1. Hf3Rh2PdGaAl2(010) slab in Amm2, No. 38, film 12.4 angstroms in thickness: r2SCAN+D3(BJ)-ATM+SOC density of states within about 0.2 eV of the Fermi energy 0.625 states/eV per atom
2. Hf4Se5Te3 in Pm, No. 6, neutral interstitial hydrogen (H_i), simulation box of 24 atoms: rVV10 density of states within about 0.4 eV of the Fermi energy 0.237 states/eV per atom
3. Cd5Zn2Te7 in R3m, Bi substituting for Te (site 5 of 7), 1 in 21: r2SCAN (remark: doubtful: the moment doesn't fit the electron count, so bands are partly filled on this k-mesh) net magnetic moment of the simulation cell (spin only) 0.556 Bohr magnetons, largest on-site spin moment 0.140 Bohr magnetons
4. Sn2PbP2Se6 in P-3, No. 147: PET-OMAD-S (machine-learned potential) K0 37 GPa
5. Hf2TiGeO8 in Pmmm, neutral O vacancy (next to 1 Hf and 2 Ti), 36-atom cell: r2SCAN average outward movement of the atoms coordinating the defect site 0.343 Å, maximum host-atom displacement 0.440 Å
6. Cr2As(100) slab in P4/nmm, No. 129, film 5.2 angstroms in thickness: LDA (remark: doubtful) work function 4.5 eV
7. LaAs2 in P21/c, No. 14: PET-MAD-S 1.6 (machine-learned potential) atomic volume 26 Å3/atom; vs experiment: LaAs2 (Cc): volume = 24.90 Å³/atom (295 K, diffraction)
8. NbCoAs in Pnma, (010) surface, 5.6 Å film: PBEsol mean NN distance 2.373 Å, slab thickness d between the centres of the outermost atoms 4.191 Å, shortest interatomic distance d_min 2.242 Å
9. Ga7P6As in R3m, neutral Ga-on-P antisite (site 1 of 6), 42-atom cell, from the pure elements: r2SCAN E_form 2.8 eV
10. ZrV2O7 in Pa-3, Lu substituting for Zr, 1 in 4: r2SCAN ΔE_sub 2.7 eV
11. HfZrN2 in C2/m, No. 12: r2SCAN a-axis length 12.19 Å, unit cell dimension b 3.161 Å, c 5.477 Å, crystallographic density Dx 10.48 g cm⁻³, mean NN distance 2.263 Å, β (conventional cell) 116.7 °
12. chalcopyrite AgAlS2 in I-42d, W substituting for Al, 1 in 10: r2SCAN+D3(BJ)-ATM ΔE_sub 4.4 eV